First-principles data

Task: estimate the DFT-PBEsol result for La2Pt2In (P4/mbm).
Answer: formation energy per atom -1.0 eV atom⁻¹

Q: What does RPA@PBEsol give for VRuPd2 (P4/mmm) (remark: doubtful: it includes the strain energy of another functional's geometry)?
A: The formation energy per atom is -0.2 eV atom⁻¹.

Task: estimate the MS-PBEl result for NiC2O4 (P21/c) (remark: doubtful: it includes the strain energy of another functional's geometry).
Answer: formation energy per atom -1.0 eV atom⁻¹
Experimentally, it has a formation enthalpy of -857.1 kJ/mol (National Bureau of Standards tables' recommended value).

Q: What does DFT (LDA) give for IrCo2 (P-3m1) (remark: doubtful: it includes the strain energy of another functional's geometry)?
A: The formation energy per atom is 0.1 eV atom⁻¹.

Task: estimate the DFT-r2SCAN result for Zr2CoPtCu2Al2 (P-4m2).
Answer: formation energy per atom -0.6 eV atom⁻¹

Task: estimate the PET-OMat-S (machine-learned potential) result for Pb4Hg3S6Se (R3m).
Answer: formation energy per atom -0.3 eV atom⁻¹

Q: What does BEEF-vdW give for double perovskite strontium aluminum niobate?
A: The formation energy per atom is -3.1 eV atom⁻¹.

Task: estimate the PBEsol+D3(BJ) result for zinc metastannate (R32).
Answer: formation energy per atom -1.6 eV atom⁻¹

Task: estimate the rev-vdW-DF2 result for HfPtS3Te (P3m1).
Answer: formation energy per atom -1.0 eV atom⁻¹

Q: What does AM05 give for NbPt2 (Immm) (remark: doubtful: it includes the strain energy of another functional's geometry)?
A: The formation energy per atom is -0.7 eV atom⁻¹.

Task: estimate the PET-OMat-S (machine-learned potential) result for Co4ZnGa3 (P4/mmm).
Answer: formation energy per atom -0.2 eV atom⁻¹

Task: estimate the SCAN result for ZrNb5C4 (P3m1) (remark: doubtful: it includes the strain energy of another functional's geometry).
Answer: formation energy per atom -0.5 eV atom⁻¹

Task: estimate the r²SCAN+D3(BJ) result for CHN5O3 (Cc).
Answer: formation energy per atom 0.1 eV atom⁻¹

Q: What does RPA@r²SCAN give for La2ScAlO6 (I4/m)?
A: The formation energy per atom is -3.7 eV atom⁻¹.

Q: What does DFT-PBEsol give for Sc3PTe2 (C2/c)?
A: The formation energy per atom is -1.3 eV atom⁻¹.

Q: What does revTPSS give for Rb2CuMnCl6 (P-3m1) (remark: doubtful: it includes the strain energy of another functional's geometry)?
A: The formation energy per atom is -1.3 eV atom⁻¹.

Task: estimate the DFT (LDA) result for HfIr2VO8 (C222) (remark: doubtful: it includes the strain energy of another functional's geometry).
Answer: formation energy per atom -2.0 eV atom⁻¹

Q: What does vdW-DF3-opt2 give for BeCd2S2Se (I4mm) (remark: doubtful: it includes the strain energy of another functional's geometry)?
A: The formation energy per atom is -0.4 eV atom⁻¹.

Task: estimate the OFR2 result for Lu3PtAu2 (P4/mmm) (remark: doubtful: it includes the strain energy of another functional's geometry).
Answer: formation energy per atom -1.0 eV atom⁻¹

Q: What does PET-OMat-S (machine-learned potential) give for Pb4ZnSe3Te2 (R-3m)?
A: The formation energy per atom is -0.4 eV atom⁻¹.

Q: What does HSE06+D3(BJ) give for V2MoWS8 (Pmm2) (remark: doubtful: it includes the strain energy of another functional's geometry)?
A: The formation energy per atom is -1.0 eV atom⁻¹.

Task: estimate the DFT-HSE06 result for Pd3Al (Fm-3m) (remark: doubtful: it includes the strain energy of another functional's geometry).
Answer: formation energy per atom -0.8 eV atom⁻¹

Task: estimate the BEEF-vdW result for C18H12N4 (P-1) (remark: doubtful: it includes the strain energy of another functional's geometry).
Answer: formation energy per atom 0.0 eV atom⁻¹

Task: estimate the DFT-PBEsol result for WTi2Se6 (P-31m).
Answer: formation energy per atom -0.7 eV atom⁻¹